Compound, Space group, Case, Theory, Remark, Result, measured
GaAl₃N₄, "Pm, No. 6", -, r2SCAN, -, a-axis lattice constant 5.038 Å; b lattice parameter 3.125 Å; c 5.410 Å; calculated density 4.029 g/cc; average nearest-neighbor distance ⟨d_NN⟩ 1.894 Å; conventional unit cell angle β 90.04 °, -
Li₂S, "P4₂/mnm, No. 136", -, rev-vdW-DF2, -, calculated band gap 2.7 eV, -
HfMoN₂, "P-6m2, No. 187", -, PBE, -, average volume per atom 13 Å3/atom, -
TaReS₄, "P-6m2, No. 187", -, optB88-vdW, without LO-TO splitting, top zone-centre optical mode 392 cm⁻¹, -
In₄BAs₂Sb₃, "Cm, No. 8", -, PBEsol, -, calculated band gap 0.0 eV, -
Al₄Se₃S, "P3m1, No. 156", -, PBE+D3(BJ), without LO-TO splitting, top zone-centre optical mode 471 cm⁻¹, -
Sc2Se3, R-3m, -, PBEsol, -, calculated minimum vertical band gap 1.686 eV, Sc2Se3 (Fddd): band gap 2.13 eV
2H-WS₂, "P6₃/mmc, No. 194", -, LDA, -, average volume per atom 17 Å3/atom, volume 17.68 Å³/atom (diffraction)
CdZnO₂, "P3m1, No. 156", -3% uniaxial strain along [0001], SevenNet-l3i5 (machine-learned potential), without LO-TO splitting, top zone-centre optical mode 524 cm⁻¹, -
VSnS₄, "P3m1, No. 156", spins ferromagnetic, r2SCAN, doubtful: it includes the strain energy of another functional's geometry, E_form -0.7 eV atom⁻¹, -
L12 FePd₃, -, -, PBEsol, -, second-order elastic constant C12 167.5 GPa; second-order elastic constant C44 108.3 GPa; max. atomic spin moment m_s 3.248 Bohr magnetons; Poisson's ratio (Hill) 0.327; isotropic aggregate V_P 5.223 km s⁻¹; polycrystalline transverse sound velocity 2.649 km s⁻¹, "C44 90 GPa (L12 ordered (Cu3Au type), 80 K), ordered moment 2.73 μB (Cu3Au type, for Fe, 300 K, neutron diffraction and magnetization)"
BaMnO₃, "R3m, No. 160", -, PBE+U, -, max. atomic spin moment m_s 3.060 Bohr magnetons, "BaMnO3 (hexagonal, P63/mmc): ordered moment 3 μB (for Mn, 1.8 K)"
AuGaPAs, "R3m, No. 160", -, PET-MAD-S 1.6 (machine-learned potential), -, average volume per atom 22 Å3/atom, -
MoReTe₄, "P-6m2, No. 187", -, vdW-DF-cx, -, density of states within about 0.2 eV of the Fermi energy 0.647 states/eV per atom, -
MnTe, -, "isolated sheet, on the lattice of CuTe", PBEsol, -, density of states within about 0.2 eV of the Fermi energy 0.815 states/eV per atom; spin polarization P close to the Fermi level 44.20 %; max. atomic spin moment m_s 1.556 Bohr magnetons, -
MoPtS₃Se, "Pm, No. 6", -, r2SCAN+rVV10, -, average volume per atom 21 Å3/atom, -
RuCo₈Ni, "P3m1, No. 156", -, PBE, -, magnetic moment per atom 1.3 μ_B/atom, -
PbSi₃Ge₄, "Amm2, No. 38", +6.75% shear strain between [001] and [010], PBEsol, -, calculated band gap 0.0 eV, -
Zn₂SeTe, "C2/m, No. 12", -, rev-vdW-DF2, -, calculated density 5.858 g/cc; average nearest-neighbor distance ⟨d_NN⟩ 2.625 Å; a-axis lattice constant 13.42 Å; b lattice parameter 3.745 Å; c 7.614 Å; conventional unit cell angle β 92.22 °, -
tetradymite-type Sb₂SeTe₂, "R-3m, No. 166", -, PBE+D3(BJ), -, a-axis lattice constant 4.188 Å; c 29.31 Å; calculated density 6.464 g/cc; average nearest-neighbor distance ⟨d_NN⟩ 2.987 Å, "a = 4.188, c = 29.937 Å (tetradymite type)"
VHf₂TaO₈, "Cmm2, No. 35", -, SevenNet-0 (machine-learned potential), -, average volume per atom 12 Å3/atom, -
TaNbN2, P-6m2, -, LDA (VWN), -, density of states within about 0.4 eV of the Fermi energy 0.100 states/eV per atom, -
BaMn2As2, I4/mmm, +0.5% biaxial strain in the (001) plane, LDA, -, max. atomic spin moment m_s 2.896 Bohr magnetons, "unstrained BaMn2As2 (tetragonal ThCr2Si2-type, I4/mmm): ordered moment 3.88 μB (for Mn, 10 K, neutron powder diffraction)"
Zn₃Se₂Te, "Imm2, No. 44", -, SevenNet-l3i5 (machine-learned potential), -, lowest zone-center optical phonon frequency (negative if imaginary) 52.79 cm⁻¹, -